Calculated properties

| Compound | Symmetry | Case | Functional | Remark | Calculated VBM–CBM gap [eV] | observed |
|---|---|---|---|---|---|---|
| Cs2K2Na4TeSe3 | Pm | - | evGW0@r²SCAN | - | 3.54 | - |
| Ru3GaAl2 | Cmmm | (010) surface, 19.0 Å film | HSE | - | 0.00 | - |
| Ni7W6 | No. 166 | - | r²SCAN+rVV10 | - | 0.00 | - |
| ZrY2P3 (100) | No. 139 | 5.8 Å thick film | HSEsol+SOC | - | 0.00 | - |
| Pt5Ag3Mn | No. 44 | - | r²SCAN | - | 0.00 | - |
| ordered In0.25Ga0.75As0.125P0.125Sb0.75 | No. 44 | - | mBJ | - | 0.61 | - |
| ordered AlP0.6As0.4 (100) | No. 5 | 8.8 Å thick film | DFT-LDA | - | 0.49 | - |
| Pt2Ir2La2P3 (100) | No. 119 | 4.1 Å thick film | HISS | - | 0.00 | - |
| FePdOTe (101) | No. 129 | 7.0 Å thick film | HSE | - | 0.00 | - |
| Pd2Co5 (001) | No. 12 | 15.1 Å thick film | GGA-PBEsol | - | 0.00 | - |
| La6RuSn2 | P-62m | (10-10) surface, 21.8 Å film | HSE | - | 0.00 | - |
| Rh8Ti | - | (110) film, ~11 Å thick ({100} of the parent cubic lattice), outermost Rh replaced by Pt | HSE | - | 0.00 | - |
| Al2CuAu4Mg (10-10) | No. 166 | 6.4 Å thick film | HSE | - | 0.00 | - |
| potassium lanthanum sulfide (11-20) | No. 166 | 4.2 Å thick film | GW (G₀W₀@r²SCAN) | doubtful | 5.66 | KLaS2 (R-3m): band gap = 3.82 eV (doped, band edge in photoluminescence excitation) |
| Sn2Mg (110) | No. 12 | 6.1 Å thick film | DFT-LDA | - | 0.00 | - |
| MoZrO5 | No. 15 | - | HSE | doubtful: it relaxed to a cell whose proportions differ from the given one's by over 8% | 3.64 | - |
| TlIn4I5 | Immm | (100) surface, 4.8 Å film | HSE03 | - | 3.16 | - |
| Sn4CdTe5 (110) | No. 79 | 13.9 Å thick film | r²SCAN | - | 0.23 | - |
| MoTi4 (100) | No. 87 | 7.2 Å thick film | HISS | - | 0.00 | - |
| Al5Ni2Lu | No. 71 | - | GAM | - | 0.00 | - |
| pyrite palladium pernitride (110) | - | 6.9 Å thick film | HSE | - | 0.00 | - |
| Ag6La2Ca (10-10) | No. 191 | 7.1 Å thick film | HSE | - | 0.00 | - |
| Al5Ni2Pt2Ru (110) | No. 99 | 6.4 Å thick film | PBEsol+DMFT | - | 0.00 | - |
| VMoC2 (10-10) | No. 164 | 9.9 Å thick film | HSE | - | 0.00 | - |